How well do first-principles methods describe C28H34 (P-1)?

Volume
- calculated, r2SCAN+rVV10: 8.41 Å³/atom
- measured: 8.90 Å³/atom (120 K, diffraction)